First-principles data

LaHTe (space group P6̄m2), temperature: 900, bands: hse06, carriers: electrons, doping: 19 | strained cells' stresses (r²SCAN) | longitudinal elastic constant supplied to AMSET 123 GPa
SrB₂O₄ (space group Pbca) | r2SCAN meta-GGA | average volume per atom 12 Å³/atom; vs measured: SrB2O4 (Pbcn): volume = 12.26 Å³/atom (293 K, diffraction)
Ir₃AlGe₃(103) slab (space group P4₁2₁2) | r2SCAN meta-GGA (remark: may be polar) | surface formation energy 1.6 J/m2
Te8S (space group C2), temperature: 900, bands: hse06, carriers: electrons, doping: 19 | strained cells' levels (r²SCAN, without spin-orbit coupling) | deformation potential constant E1 for electrons 1.8 eV
ScZr3Te4 (space group P-3m1), (10-11) surface | r²SCAN+rVV10 | surface formation energy 1.0 J/m2
CsVO₃(010) slab (space group Pbcm) | r2SCAN meta-GGA | surface formation energy 0.2 J/m2
Ca₃Y₃Bi₂Se₄ (space group P3̄m1) | r²SCAN, with independent particles | imaginary refractive index k of the film at 248 nm 1.63 | index of refraction of the film at 248 nm 2.44
Sc₂MgTiB₄N₂ (space group R3̄m) | r2SCAN meta-GGA | crystallographic density Dx 3.87 g/cm3 | decomposition energy ΔEd (compound minus competing phases) 86 meV per atom | atomisation energy per atom 6.07 eV per atom | DOS(EF) 0.19 per eV per atom
HgGa₂SiSb₄ (space group I4̄2m) | r²SCAN+rVV10 | compression modulus 55 GPa
Ca₂Zn₁₇ (space group R3̄m) | r2SCAN meta-GGA | net magnetization 0.0 μ_B/atom
NiCd (space group Cmmm), non-spin-polarized | r2SCAN meta-GGA | E_form 0.1 eV per atom
Pt₅SbSe₃(304̄) slab (space group Pc) | r2SCAN meta-GGA | surface formation energy 0.9 J/m2